Simulation summary

| crystal | space group | system | method | remark | result | lab value |
|---|---|---|---|---|---|---|
| SnSi5 | C2/m | biaxially strained by -1.5% in the (100) plane | LDA | - | average volume per atom 21.4 Å^3/atom | - |
| Sc2CH2 | I-4m2 | - | PBEsol | - | lowest optical-branch frequency at the BZ center (negative for an imaginary mode) 158.2 cm^-1 | - |
| Li2TaNbO6 | R3 | - | LDA | - | average volume per atom 10.2 Å^3/atom | - |
| Ba2TiPbO6 | P4/mmm | - | vdW-DF-cx | - | average volume per atom 14.3 Å^3/atom | - |
| K4SnS4 | P-43m | biaxially strained by -1.5% in the (001) plane | PBE | - | volumetric mass density 2.398 g/cm³; average nearest-neighbor distance 2.787 Å; shortest bond length from Sn to its first coordination sphere 2.430 Å; longest Sn bond length in the first coordination shell 2.430 Å; εzz (z normal to the (001) plane) 1.082 % | - |
| KBaNiO3 | Cmce | - | PBE+U | - | E_f -1.87 eV atom⁻¹ | - |
| ordered In0.5Ga0.5S | R3m | - | r²SCAN+D4 | - | calculated lowest direct band-gap energy E_dir 1.377 eV | - |
| InAl2Sb3 | I-4m2 | - | PBEsol | - | lowest optical-branch frequency at the BZ center (negative for an imaginary mode) 44.09 cm^-1 | - |
| ordered AlSb0.75P0.25 | P-43m | constrained to the Al4As3P lattice | PBEsol | - | average nearest-neighbor distance 2.360 Å; mean Sb-site bond distance (CN = 4) 2.492 Å | - |
| Mg3BiPAs2 | P-6m2 | - | revTPSS | doubtful: it includes the strain energy of another functional's geometry | E_f -0.18 eV atom⁻¹ | - |
| RbCaI3 | Pnma | - | PBE | - | calculated Eg 3.46 eV | - |
| ordered W0.5Mo0.5 | Amm2 | ε = +1.5% along [010], all other strain components zero | PET-OMat-S (machine-learned potential) | - | E(ε) − E(0) 4.982 meV/atom; σ_uniaxial (tensile > 0) 6.625 GPa | - |
| Hf2PtNiGe2 | P-4m2 | +1% biaxial strain in the (001) plane | r²SCAN0 | - | calculated Eg 1.34 eV | - |
| B7N2P3As2 | Imm2 | - | GFN1-xTB (tight binding) | - | average volume per atom 10.5 Å^3/atom | - |
| Ge2AsF | Pmn21 | - | rev-vdW-DF2 | - | average volume per atom 20.6 Å^3/atom | - |
| germanium(II) selenide | - | two-dimensional crystal | PBE | - | lattice parameter a 3.661 Å; average nearest-neighbor distance 2.563 Å; distance between the outermost atomic planes 1.449 Å; shortest bond length from Ge to its first coordination sphere 2.563 Å; longest Ge bond length in the first coordination shell 2.563 Å | - |
| α-bismuth iron oxide | - | biaxially strained by +0.75% in the (0001) plane | PBE+U | - | largest on-site spin moment 4.128 μB | unstrained BiFeO3 (R3c): ordered moment 3.75 μB (for Fe) |
| ordered Mo0.5W0.5N | Imm2 | - | LAK | - | D(E) averaged from about 0.2 eV below to about 0.2 eV above EF 0.514 states/eV per atom; mean Fermi velocity ⟨vF⟩ 5.880 10⁵ m/s | - |
| h-boron nitride | P63/mmc | -2.4% strain applied along the [1-100] axis | HSEsol | - | calculated lowest direct band-gap energy E_dir 4.839 eV | BN (hexagonal (h-BN), P63/mmc): smallest direct gap 6.45 eV (film, doped, 300 K, photocurrent excitation spectroscopy) |
| ordered MoTe1.5S0.5 | - | two-dimensional crystal | HSE06 | doubtful | valence band maximum below the vacuum level 5.56 eV | - |
| thallium bismuth diselenide | R-3m | biaxially strained by +2% in the (0001) plane | SevenNet-l3i5 (machine-learned potential) | - | average volume per atom 31.3 Å^3/atom | - |
| WSeTe | - | two-dimensional crystal, ε_biax = +3% in plane | PBE | doubtful | valence band maximum below the vacuum level 4.62 eV | - |
| ordered BaS0.5Te0.5 | R-3m | biaxially strained by +0.75% in the (0001) plane | revTPSS | - | calculated Eg 1.70 eV | - |
| Sn2Si3CGe4 | Imm2 | - | r²SCAN | - | average volume per atom 21.4 Å^3/atom | - |
| Hf3Nb3C4 | P3m1 | at a pressure of 12 GPa | MACE-MPA-0 (machine-learned potential) | - | average volume per atom 13.5 Å^3/atom | - |
| Ba2SbTaO6 | R-3 | - | r²SCAN | doubtful: it includes the strain energy of another functional's geometry | E_f -2.75 eV atom⁻¹ | - |
| CuZnNI | R3m | - | PET-OMat-S (machine-learned potential) | - | average volume per atom 17.2 Å^3/atom | - |
| CsLiZnF4 | P4/mmm | at a pressure of 6 GPa | PBE+D3 | - | electron effective mass m* 0.53 m_0 | - |
| MgCoF4 | Cmmm | - | HSE06 | - | calculated Eg 5.01 eV | - |
| ordered Ge0.75Si0.25 | P-6m2 | - | r²SCAN | - | lattice parameter a 3.957 Å; c-axis length 12.98 Å; volumetric mass density 4.641 g/cm³; average nearest-neighbor distance 2.409 Å; shortest bond length from Si to its first coordination sphere 2.393 Å; longest Si bond length in the first coordination shell 2.415 Å | - |
| CsCl-type TiFe | - | biaxially strained by +3.6% in the (001) plane | AM05 | - | average volume per atom 13.1 Å^3/atom | unstrained TiFe (Pm-3m): volume 13.18 Å³/atom (diffraction) |
| La2NiSnO6 | P21/c | biaxially strained by +1% in the (001) plane | r²SCAN | - | calculated Eg 2.47 eV | - |